cubic KBaGdWO6 in F-43m by r2SCAN meta-GGA → theoretical bandgap energy 2.90 eV
orthorhombic BaSbF5 in Pbcm by HSE06 hybrid DFT → theoretical bandgap energy 6.12 eV
tetragonal Y4AgHg3 in I4/mmm by DFT (PBEsol) → theoretical bandgap energy 0.00 eV
orthorhombic SrAg2SnSe4 in I222 by HSE06 hybrid DFT → theoretical bandgap energy 0.61 eV
triclinic TlSeS2 in P1 by HSE06 hybrid DFT → theoretical bandgap energy 1.32 eV
monoclinic BaMn2Ru4O11 in Cc by r2SCAN+U → theoretical bandgap energy 0.48 eV
antifluorite Rb2S by HSE06 hybrid DFT → theoretical bandgap energy 2.92 eV
PbTiS2 in R-3m by r2SCAN meta-GGA → theoretical bandgap energy 0.00 eV
Li2V4O11 in C2/m by DD-r2SCANH → theoretical bandgap energy 3.16 eV
tetragonal Cd3MnTe4 in I-42m by HSE06 hybrid DFT → theoretical bandgap energy 1.89 eV
wurtz-stannite Cu2CdSnS4 by r2SCAN+rVV10 → theoretical bandgap energy 0.33 eV [experimental value: Cu2CdSnS4 (I-42m): band gap = 1.41 eV]
Zn(N3)2 in C2 by HSE06 with spin-orbit coupling → theoretical bandgap energy 4.86 eV
hexagonal Ba2Au7In12 in P-6 by r2SCAN meta-GGA → theoretical bandgap energy 0.00 eV
cubic MgZn3S4 in P-43m by HSE06 hybrid DFT → theoretical bandgap energy 3.58 eV [experimental value: Zn0.75Mg0.25S (alloy, P63mc): band gap = 3.95 eV (film, 300 K, optical transmission)]
monoclinic Th6PtC4 in C2/m by HSE06 hybrid DFT → theoretical bandgap energy 0.00 eV
tetragonal Cu2InBS4 in I-4 by B3LYP → theoretical bandgap energy 2.52 eV
tetragonal LaEuAlO4 in I4mm by HSE06 hybrid DFT → theoretical bandgap energy 1.08 eV
cubic Si(CN2)2 in Pn-3m by GW (G0W0@r2SCAN) → theoretical bandgap energy 7.00 eV
tetragonal BaPdPtSb2 in I4/mmm by r2SCAN meta-GGA → theoretical bandgap energy 0.00 eV
In7Te10 in R32 by HSE06 hybrid DFT → theoretical bandgap energy 1.72 eV
triclinic Cu2Mg(PO4)2 in P1 by r2SCAN+U+rVV10 → theoretical bandgap energy 2.14 eV
monoclinic Ba2V3O9 in P2_1 by r2SCAN+U → theoretical bandgap energy 1.69 eV
tetragonal Zr2Ni in I4/mcm by DFT (PBEsol) → theoretical bandgap energy 0.00 eV [experimental value: band gap = 0 eV (a metal, no gap)]
orthorhombic CsCuZrS3 in Cmcm by HSE06 hybrid DFT → theoretical bandgap energy 1.50 eV [experimental value: band gap = 1.42 eV (diffuse reflectance)]
scheelite ZrGeO4 by DD-RSH-CAM with spin-orbit coupling → theoretical bandgap energy 6.96 eV
Cs3ErS3 in C2/m by HSE06 hybrid DFT (remark: 4f levels left out) → theoretical bandgap energy 3.45 eV
MgHgSe2 in I-42d by r2SCANh → theoretical bandgap energy 1.73 eV
AgCu2AsS4 in I-42m by HSE06 hybrid DFT → theoretical bandgap energy 1.46 eV
orthorhombic GaTiTaO6 in Pna2_1 by DD-r2SCANH with spin-orbit coupling → theoretical bandgap energy 5.39 eV
monoclinic YS2 in P2_1/c by HSE06 hybrid DFT → theoretical bandgap energy 1.11 eV
triclinic YPdF6 in P-1 by HSE06 hybrid DFT → theoretical bandgap energy 2.85 eV
orthorhombic La3AlSe6 in Cmc2_1 by HSE06+D3 → theoretical bandgap energy 2.57 eV